HfGeBr₆ (R3) | HSE06+D3 | mean atomic volume: 30 Å³/atom
Sr2NiIrO6 (C2/m) | PBE+U | net magnetization: 0.0 μ_B/atom
W₂FeNiSi₂ (Cmcm) | DFT (r2SCAN) | mean atomic volume: 12 Å³/atom
NaInS₂ (P2) | DFT (r2SCAN) | mean atomic volume: 21 Å³/atom; vs observed: NaInS2 (R-3m): volume = 20.76 Å³/atom (diffraction)
Sr2SnTe3 (Imm2) | hybrid DFT (HSE06) | calculated electronic band gap: 1.2 eV
Yb₂FeP₂ (P6₃/mmc) | DFT (r2SCAN) | net magnetization: 0.0 μ_B/atom
KCoN (Pnma) | DFT (r2SCAN) | net magnetization: 0.0 μ_B/atom
CsRbPt (P6₃/mmc) | DFT-PBE | crystallographic density D_x: 6.00 g cm⁻³ | cohesive energy E_c: 2.30 eV per atom
Ba₂LuBiO₆ (I4/m) | hybrid DFT (HSE06) | calculated min. direct gap: 3.48 eV
MgCoMnF₆ (P4₂nm) | r²SCAN+U | calculated min. direct gap: 3.44 eV
LiI₇O₁₈ (P3) | r²SCAN+rVV10 | calculated electronic band gap: 3.1 eV
TiPdP₈ (P-31c) | DFT (r2SCAN) | shear modulus G: 81.6 GPa | modulus of elasticity in tension: 189 GPa
ScFeSi (Pnma), without spin polarization | DFT (r2SCAN) | ΔE_f: -0.5 eV per atom
LiPtCrO₄ (Imma) | DFT-PBEsol | net magnetization: 0.0 μ_B/atom
wadeite-type potassium tetrasilicate | DFT (r2SCAN) | net magnetization: 0.0 μ_B/atom
CsTiVF6 (Imma) | DFT (r2SCAN) | ΔE_f: -3.4 eV per atom
Zr₃AlO (Pm-3m) | DFT-PBEsol | mean atomic volume: 17 Å³/atom
CoMnO₂(OH)₂ (Fdd2) | r²SCAN+U | ΔE_f: -1.4 eV per atom
matlockite-type lead fluorobromide | optB86b-vdW | net magnetization: 0.0 μ_B/atom
Sc3Cu2AuSi3 (P-62m) | DFT (r2SCAN) | crystallographic density D_x: 6.14 g cm⁻³ | E_hull (compound itself excluded from the hull): 40 meV atom⁻¹ | cohesive energy E_c: 4.84 eV per atom | DOS at E_F: 0.26 per eV per atom
K₂SrCr₂O₈ (R-3m) | r²SCAN+rVV10 | calculated min. direct gap: 3.27 eV
CoPt₂O₆ (P4₂/mnm) | r²SCAN+U | mean atomic volume: 11 Å³/atom
Lu₂CI₂ (R-3m) | hybrid DFT (HSE06) | calculated electronic band gap: 1.1 eV
PaOs₂Si₂ (I4/mmm) | DFT-PBEsol | mean atomic volume: 16 Å³/atom
K3CeF6 (P21/c) | r²SCAN+U | B_0: 31 GPa
YInS2 (R-3m) | DFT-PBE | calculated electronic band gap: 1.1 eV
CaGe₂O₅ (P-1) | G0W0 with the Wannier-Mott model (from r²SCAN) (remark: with the binding by the Wannier-Mott model) | calculated optical bandgap at the G0W0/BSE level: 5.13 eV
TlTaBr₆ (F-43m) | rev-vdW-DF2 | mean atomic volume: 35 Å³/atom
Co₃Fe₄AlO₁₂ (R3c) | r²SCAN linear response, Monte Carlo | Néel temperature from linear-response theory: 615 K
zirconium monohydride (ZrH) (R-3m) | DFT (r2SCAN) | ΔE_f: -0.4 eV per atom
La4O4Se3 (Amm2) | DFT-PBE | mean atomic volume: 21 Å³/atom; vs observed: volume = 21.19 Å³/atom (diffraction)
Y₃Pd₂ (R-3) | DFT (r2SCAN) | crystallographic density D_x: 6.49 g cm⁻³ | E_hull (compound itself excluded from the hull): 10 meV atom⁻¹ | cohesive energy E_c: 4.84 eV per atom | DOS at E_F: 1.03 per eV per atom